tetragonal BaV2OTe2 (space group P4/mmm) by r2SCAN+rVV10 -> average volume per atom 22.7 Å³ per atom
CaTcO3 (space group Pnma) by SCAN -> ΔHf -2.47 eV/atom
tetragonal Fe6CoPt2 (space group I4/mmm) by r2SCAN -> average volume per atom 12.7 Å³ per atom
tetragonal YMo2Mn (space group I4/mmm) by r2SCAN -> ΔHf 0.21 eV/atom
orthorhombic Cu2NbO4F (space group Cmc21) by r2SCAN -> average volume per atom 12.3 Å³ per atom
rhombohedral Sr3Ni2O6 (space group R-3c) by r2SCAN -> average volume per atom 12.7 Å³ per atom
V3Ni20B6 (space group Fm-3m), double counting: fixed, bands: pbesol, kelvin: 600 by PBEsol+DMFT at 600 K with a fixed double counting -> spectral weight on magnetic ions normalised to the total at the poorer edge of the DMFT energy gap, assigned 0 if there is no gap or a broad band sets it 0.00 %
Sc2V3Sb4 (space group P-1) by r2SCAN+rVV10 -> magnetic moment 0.00 Bohr magnetons per atom
triclinic Sn2NbSiS6 (space group P1) by r2SCAN+rVV10 -> crystal density 3.88 g/cm³, energy relative to competing phases 64 meV per atom, cohesive energy (E_coh) 4.45 eV/atom, DOS at EF 0.25 per eV per atom
monoclinic Sc3WN5 (space group C2/m) by r2SCAN -> average volume per atom 12.2 Å³ per atom
monoclinic SrCaTiGeO6 (space group Pc) by r2SCAN -> crystal density 5.13 g/cm³, energy relative to competing phases 30 meV per atom, cohesive energy (E_coh) 5.89 eV/atom
monoclinic Zn2Ru2O5 (space group C2/m) by r2SCAN -> largest atomic magnetic moment 0.64 μ_B, μ0M 0.00 T, min(E_non-FM) − EFM -3 meV per magnetic atom
monoclinic Y3MoN5 (space group P21/m) by HSE06 -> magnetic moment 0.00 Bohr magnetons per atom
rhombohedral Al2RuVO6 (space group R3) by r2SCAN+U -> magnetic moment 0.00 Bohr magnetons per atom
tetragonal Mg2Fe5Cu2CdAl6 (space group P4/mmm) by r2SCAN+rVV10 -> bulk modulus B0 90 GPa
rhombohedral Cu12VAs3S16 (space group R3c) by r2SCAN -> crystal density 4.45 g/cm³, energy relative to competing phases 22 meV per atom, cohesive energy (E_coh) 3.74 eV/atom
triclinic Cr2Sn2S5 (space group P-1) by r2SCAN+rVV10 (remark: the magnetic order is undecided) -> largest atomic magnetic moment 2.68 μ_B, μ0M 0.00 T, abs(P(EF)) 0.00 %, min(E_non-FM) − EFM -21 meV per magnetic atom
Nb2N3 (space group P-4m2) by r2SCAN -> bulk modulus B0 330 GPa [experiment: Nb2N3 (Pnma): bulk modulus 300 GPa (compression in a diamond anvil cell)]
CrSI (space group Pmmn) by r2SCAN+rVV10 (remark: the magnetic order is undecided) -> magnetic moment 1.00 Bohr magnetons per atom
tetragonal CaLu2(NO3)8 (space group I-4) by HSE06 -> magnetic moment 0.00 Bohr magnetons per atom
CaC2As2 (space group P-1), no spin by r2SCAN -> crystal density 3.74 g/cm³, cohesive energy (E_coh) 5.07 eV/atom, DOS at EF 0.133 per eV per atom
monoclinic RaRhCuH6 (space group C2/m) by r2SCAN -> average volume per atom 12.6 Å³ per atom
monoclinic ThCN (space group C2/m) by r2SCAN -> magnetic moment 0.00 Bohr magnetons per atom
cubic CaCu3O4 (space group Pm-3n) by r2SCAN -> bulk modulus B0 168 GPa
monoclinic Fe3ScO6 (space group C2/c) by r2SCAN+U -> magnetic moment 0.00 Bohr magnetons per atom
Y2CrNiSi4 (space group Pmmn) by r2SCAN -> largest atomic magnetic moment 2.85 μ_B, μ0M 0.00 T, abs(P(EF)) 0.00 %, min(E_non-FM) − EFM -245 meV per magnetic atom
orthorhombic Ca5CAs2 (space group Pbam) by r2SCAN -> ΔHf -0.85 eV/atom
trigonal K2Fe2O(BO3)2 (space group P321) by r2SCAN+U+rVV10 -> bulk modulus B0 51 GPa
FeCr3TiTe6 (space group R3) by r2SCAN -> largest atomic magnetic moment 3.48 μ_B, μ0M 0.35 T, abs(P(EF)) 100 %, min(E_non-FM) − EFM -16 meV per magnetic atom
TcN (space group Pm-3m), (310) surface by r2SCAN -> surface energy 1.90 J m-2
hexagonal CrIr (space group P-6m2) by r2SCAN -> modulus of rigidity 135 GPa, elastic modulus 336 GPa
tetragonal Fe2Ru3Al (space group P4/mmm) by r2SCAN -> modulus of rigidity 126 GPa, elastic modulus 321 GPa